Simulation summary

r²SCAN gives Lu2IrPt (P4/mmm) a ρ of 15.98 g/cm^3, a decomposition energy (negative if stable) of 23 meV atom⁻¹, an E_coh per atom of 6.54 eV atom⁻¹ and a D(EF) of 0.47 per eV per atom.

r²SCAN gives B2 HfPd a ρ of 13.06 g/cm^3, a decomposition energy (negative if stable) of 87 meV atom⁻¹, an E_coh per atom of 5.83 eV atom⁻¹ and a D(EF) of 0.83 per eV per atom.

r2SCAN+rVV10 predicts that Na₂Zn₂AsP (P-6m2) has a volume per atom of 20.4 Å^3/atom.

r²SCAN gives Tl₄BaS₃ (I4/mcm) a me* of 0.27 mₑ.

r2SCAN+rVV10 gives Cs₂NbO₃F (Cmc2₁) an enthalpy of formation of -2.81 eV atom⁻¹.

r²SCAN predicts that TiRuRhIn (F-43m) has a volume per atom of 15.4 Å^3/atom.

r²SCAN predicts that BaSiN₂ (C2/c) has a high-frequency dielectric constant of 4.49, a frequency of the lowest Γ-point optical mode of 45 cm-1, a max. Gamma-point phonon frequency (incl. LO/TO splitting) of 923 cm-1 and an average polar-mode frequency ⟨ω⟩ of 61 cm-1.

r²SCAN predicts that α-AlF3 (R-3c) has a ρ of 3.25 g/cm^3, a decomposition energy (negative if stable) of -3834 meV atom⁻¹ and an E_coh per atom of 5.43 eV atom⁻¹. In the lab, it shows a density of 3.197 g/cm³ (293 K) and a cohesive energy of 5.35 eV per atom (heats of formation).

DD-RSH-CAM predicts that melilite-type Na₂LiBe₂F₇ has a calculated DD-RSH-CAM direct–fundamental gap difference Eg,dir − Eg of 0.28 eV.

r²SCAN predicts that TiNbRu₂ (P4/mmm) has a volume per atom of 15.1 Å^3/atom.

PBEsol gives ReCoB (Pnma) (wavelength: 450, thickness: 10) a C* of 6, a solar absorptance of a flat surface of 37 %, a visible light transmittance of a film 10 nm thick of 13 %, a bandwidth of hyperbolic dispersion of 0.00 eV and a reflectivity difference ΔR between polarisations at λ = 450 nm of 14 points.

r2SCAN+rVV10 gives Tl2I3Br (P4/nmm) a ρ of 5.99 g/cm^3, a decomposition energy (negative if stable) of 27 meV atom⁻¹ and an E_coh per atom of 2.30 eV atom⁻¹.

r2SCAN+rVV10 gives CdSb₇As (P3m1) a volume-normalized absorption cross-section of a small spherical particle in water, averaged over λ = 700–1350 nm of 2.3 μm² per μm³ and a volume-normalized absorption cross-section of a small spherical particle in water, averaged over λ = 400–700 nm of 7.3 μm² per μm³.

a learned potential, harmonic, on a structure that the potential relaxed and DFT didn't gives Ca₃TiNb₂O₁₀ (P2₁/m) a MLIP-predicted lowest ω_opt(Γ) (< 0 if imaginary) of -84 cm-1, a highest Γ-point phonon frequency without LO-TO splitting (machine-learning potential) of 901 cm-1, a MLIP-predicted frequency of the softest cell-doubling mode (negative for an unstable mode) of -85 cm-1, a largest imaginary phonon frequency from a machine-learning potential (given as negative, 0 if none) of -85 cm-1 and a highest phonon wavenumber calculated with a machine-learning force field of 902 cm-1.

r2SCAN's bands fitted to HSE06's (with spin-orbit coupling) predicts that Li₆BeO₄ (Fd-3m) (temperature: 300, bands: hse06, carriers: holes, doping: 19) has a SOC-included HSE06 gap of the input bands of 6.85 eV.

r²SCAN predicts that CuTh5PO9 (P-3m1) (temperature: 300) has an isotropic average of the lattice thermal conductivity tensor at room temperature without isotopic disorder (phonon Boltzmann equation, r2SCAN meta-GGA) of 7.78 W m-1 K-1, a four-phonon (4ph) share of scattering among the phonons responsible for heat transport at room temperature from the Peierls–Boltzmann equation in r2SCAN of 6 % and a phonon mean-free-path at a normalised accumulated thermal conductivity of 0.5 at room temperature (Peierls–Boltzmann equation, r²SCAN) of 28.4 nm.

phonons alone in PBEsol, at 300 K gives CsCl-type ruthenium aluminide an electron mean free path λ (300 K) of 8.9 nm.

r²SCAN gives Hg₈Sb₃O₄F₁₅ (P1) a calculated VBM–CBM gap of 2.28 eV.

HSE06 predicts that Sr₂P₂S₆ (P2₁/c) has a calculated VBM–CBM gap of 4.25 eV.

r2SCAN+rVV10 predicts that AgIn₃Se₅ (C222) has an electron density-of-states effective mass of 0.12 mₑ, an effective electron mass mn* in the direction of lowest mass of 0.11 mₑ, a heaviest principal electron mass of 0.14 mₑ, an interband spacing to the next-higher band at the electron band edge of 1.40 eV, a m*_DOS,h of 1.25 mₑ and a smallest principal effective mass of holes of 0.63 mₑ.

r2SCAN+rVV10 predicts that RbNdO₂ (Fd-3m) (no spin) has a volume per atom of 18.2 Å^3/atom. Experimentally, RbNdO2 (R-3m) has a volume of 18.70 Å³/atom (diffraction).

r2SCAN+U gives Na₅Cr(PO₄)₂F₂ (P-3) a volume per atom of 11.9 Å^3/atom. Experiment gives Na5Cr(PO4)2F2 (P3) a volume of 11.96 Å³/atom (diffraction).

r²SCAN predicts that GaRhO₃ (P6₃/mmc) has a ρ of 7.05 g/cm^3, a decomposition energy (negative if stable) of -12 meV atom⁻¹ and an E_coh per atom of 4.86 eV atom⁻¹.

r²SCAN gives BaCdSbH (P-3m1) a volume per atom of 26.5 Å^3/atom.

r²SCAN predicts that AcGe (Cmcm) has a maximum local moment m_max of 0.13 Bohr magnetons, a saturation magnetic polarisation Js of 0.09 T, an abs((N_↑ − N_↓)/(N_↑ + N_↓)) at EF of 11 % and an energy of the lowest non-ferromagnetic order relative to the ferromagnetic state of 19 meV per magnetic atom.

r²SCAN gives Nb2N3 (P-4m2) a ρ of 7.36 g/cm^3, a decomposition energy (negative if stable) of 26 meV atom⁻¹, an E_coh per atom of 6.56 eV atom⁻¹ and a D(EF) of 0.23 per eV per atom.

r2SCAN+D4 gives Hg₃BrF₅ (Cm) a calculated VBM–CBM gap of 0.35 eV.

r2SCAN, of the electrons alone gives CaPb₃Br₈ (Pm-3m) a birefringence Δn of 0.000 and an index of refraction (n) of 2.171.

r²SCAN gives Ti₂Sn (I4/mmm) a ρ of 6.18 g/cm^3, an E_coh per atom of 4.54 eV atom⁻¹ and a D(EF) of 0.699 per eV per atom.

r²SCAN gives MoB₃ (molybdenum triboride) (R-3m) an Allen-Dynes logarithmic average frequency ωln calculated with the r2SCAN functional of 40.3 meV, an intrinsic London penetration depth calculated with r²SCAN of 39 nm, a clean-limit coherence length (r2SCAN) of 745 nm, a r2SCAN superconducting gap anisotropy on the Fermi surface of 73 % and a r2SCAN-calculated λ × mean-squared phonon energy of 1160 meV².

r²SCAN gives rhombohedral cadmium metastannate a modulus of rigidity of 49 GPa and a Young's modulus of 134 GPa.

r2SCAN+rVV10 predicts that AuAlGeTe3 (R3m) has an enthalpy of formation of -0.10 eV atom⁻¹.